First-principles data

When La₃Ni (Pnma) is calculated with MS2, the volume is 29.1 Å³/atom. When infinite-layer LaNiO₂ is calculated with r²SCAN, the spin moment of Ni is 0.97 μB. We ran AM05, Reuss's bound, as under hydrostatic pressure on barium manganese fluoride (BaMnF₄) (Cmc2₁) and found that its bulk modulus is 52 GPa. When Cs2In2(Te4O10)(TeO3)2 (P-1) is calculated with revPBE+D3, the volume is 18.3 Å³/atom. Experimentally, it has a volume of 17.95 Å³/atom (298 K, diffraction). When K₃SmAs₂S₈ (C2/c) is calculated with revPBE+D3, the lattice constant a is 10.290 Å, the lattice constant b is 18.296 Å, the lattice constant c is 8.789 Å and the cell angle β is 116.61 degrees. When beta-sodium ferrite is calculated with vdW-DF2, the spin moment of Fe is 3.26 μB. Experiment gives it an ordered moment of 4.2 μB (β, for Fe, 290 K). We ran optB88-vdW on Li2O (Fm-3m) and found that its calculated least direct gap is 5.54 eV. We ran PBE+D3 on TlAgSe₂ (P3̄1m) and found that its energy of formation is 0.14 eV/atom. When hexagonal terbium indate (P6₃cm) is calculated with r2SCAN+rVV10 (remark: 4f levels left out), the calculated least direct gap is 2.76 eV. When trigonal selenium (P3₂21) is calculated with B3LYP (remark: it relaxed far from the starting structure), the static permittivity is 4.2. When Se (P3221) is measured, the static permittivity is 8.5 (hexagonal (grey, metallic), at 3.3 cm wavelength). We ran HSE06 with spin-orbit coupling on CaZn₂N₂ (P3̄m1) (on the r2SCAN structure) and found that its calculated least direct gap is 1.89 eV. Experiment gives CaZn2N2 (P-3m1) a band gap of 1.92 eV (trigonal, isostructural to CaMg2N2, ceramic, 300 K, photoluminescence). We ran GGA-PBE on Ta₄AlC₃ MAX phase and found that its isotropic shear modulus is 151 GPa, its isotropic Young's modulus is 373 GPa, its isotropic Poisson's ratio is 0.236, its elastic constant C11 is 439 GPa, its elastic constant C12 is 151 GPa and its elastic constant C13 is 144 GPa. In the lab, it shows a shear modulus of 132 GPa, a Young's modulus of 324 GPa and a Poisson's ratio of 0.23 (β).